Calculated properties

r²SCAN predicts that intermetallic PtCuAl2 in P4/mmm, No. 123 has a V/N of 13.8 Å^3/atom.

rVV10 predicts that vanadium chloride (VCl3) in R-3, No. 148 (remark: not the ground state) has a V/N of 22.4 Å^3/atom. In experiments on it, the volume is 22.62 Å³/atom (diffraction).

PET-OMat-S (machine-learned potential) gives Al2Ga4PAs5 in Cm, No. 8 (biaxial ε∥ = +3%, (100) plane) a V/N of 24.3 Å^3/atom.

MACE-MPA-0+D3(BJ) (machine-learned potential) predicts that ordered In0.8Al0.2N in C2/m, No. 12 (biaxial ε∥ = -1%, (001) plane) has a V/N of 11.7 Å^3/atom.

GGA-PBEsol gives intermetallic LaLi2In in Fm-3m, No. 225 (at a pressure of 2 GPa) a V/N of 20.8 Å^3/atom.

GGA-PBE gives tantalum niobium carbide (Ta5NbC6) in P-6, No. 174 a V/N of 12.3 Å^3/atom.

r²SCAN gives tantalum vanadium oxide (Ta3VO10) in Pm, No. 6 (biaxial ε∥ = -3%, (001) plane) a V/N of 12.9 Å^3/atom.

PET-OMat-S (machine-learned potential) gives intermetallic Ni3Sn2Bi2 in C2/m, No. 12 a V/N of 19.7 Å^3/atom.

LDA predicts that ordered Mg0.5Zn0.5Te in P3m1, No. 156 (biaxial ε∥ = -1%, (0001) plane) has a V/N of 29.6 Å^3/atom.

LDA predicts that ordered InSe0.5S0.5 in P-3m1, No. 164 has a V/N of 26.8 Å^3/atom.

GGA-PBEsol predicts that Ba3ZrTi2O9 in P4mm (-2% biaxial strain in the (001) plane) has a V/N of 13.1 Å^3/atom.

LDA predicts that IrMoO5 in Amm2 (-1.2% biaxial strain in the (001) plane) has a V/N of 12.4 Å^3/atom.

r²SCAN predicts that intermetallic LaAg in Pm-3m, No. 221 has a V/N of 27.8 Å^3/atom. Experiment gives it a volume of 26.58 Å³/atom (diffraction).

PBEsol+D3(BJ) gives ordered Cd0.75Zn0.25S in P-43m, No. 215 a V/N of 22.6 Å^3/atom.

PET-OMat-S (machine-learned potential) gives potassium platinum bromide (K2PtBr4) in P4/mmm, No. 123 (biaxial ε∥ = +2.4%, (001) plane) a V/N of 37.5 Å^3/atom.

MACE-MPA-0 (machine-learned potential) predicts that ordered K0.5Na0.5NbO3 in R3m, No. 160 has a V/N of 13.4 Å^3/atom.

PET-OMat-S (machine-learned potential) predicts that cobalt fluoride (CoF2) in P4_2/mnm, No. 136 (biaxial ε∥ = -3.6%, (001) plane) has a V/N of 11.6 Å^3/atom. In the lab, unstrained CoF2 (P42/mnm) shows a volume of 11.69 Å³/atom (diffraction).

r²SCAN predicts that ordered W0.5Mo0.5N in P6_3/mmc, No. 194 has a V/N of 10.0 Å^3/atom.

r²SCAN gives GeTi2O6 in C222, No. 21 a V/N of 18.8 Å^3/atom.

GGA-PBE predicts that SbGa2AlN4 in P-42m, No. 111 has a V/N of 13.3 Å^3/atom.

PET-OMat-S (machine-learned potential) gives intermetallic Fe2RhCo in Cmcm, No. 63 (biaxial ε∥ = -1.5%, (001) plane) a V/N of 12.4 Å^3/atom.

r²SCAN gives hexagonal close-packed Lu a V/N of 29.0 Å^3/atom. As measured, it has a volume of 29.50 Å³/atom (diffraction).

GGA-PBEsol gives W2O3S3 in Cmmm a V/N of 18.7 Å^3/atom.

LDA predicts that ordered InTe0.5Se0.25S0.25 in P3m1, No. 156 (biaxial ε∥ = -2%, (0001) plane) has a V/N of 29.8 Å^3/atom.

r²SCAN+D3(BJ) predicts that inverse perovskite PbBa3O (biaxial ε∥ = -0.8%, (001) plane) has a V/N of 32.2 Å^3/atom. Experimentally, unstrained PbBa3O (Pm-3m) has a volume of 32.54 Å³/atom (diffraction).

PET-OMAD-S (machine-learned potential) predicts that intermetallic Li6In5Al in P3m1, No. 156 (at a pressure of 10 GPa) has a V/N of 15.8 Å^3/atom.

GGA-PBE predicts that cadmium zinc telluride (Cd2ZnTe3) in I-4m2, No. 119 has a V/N of 33.6 Å^3/atom.

rev-vdW-DF2 predicts that SiC in P3m1, No. 156 has a V/N of 11.0 Å^3/atom. In experiments on SiC (R3m), the volume is 10.35 Å³/atom (diffraction).

GGA-PBEsol predicts that intermetallic MnCo3Ni in R3m, No. 160 has a V/N of 10.3 Å^3/atom.

r²SCAN+D3(BJ)-ATM predicts that In3AsSb2 in P3m1, No. 156 has a V/N of 32.6 Å^3/atom.

PET-OMat-S (machine-learned potential) predicts that Cs2MoNaF6 in Fm-3m (+1.2% biaxial strain in the (111) plane) has a V/N of 18.7 Å^3/atom.

MACE-MPA-0 (machine-learned potential) gives intermetallic Fe5Co2 in Fmmm, No. 69 a V/N of 11.7 Å^3/atom.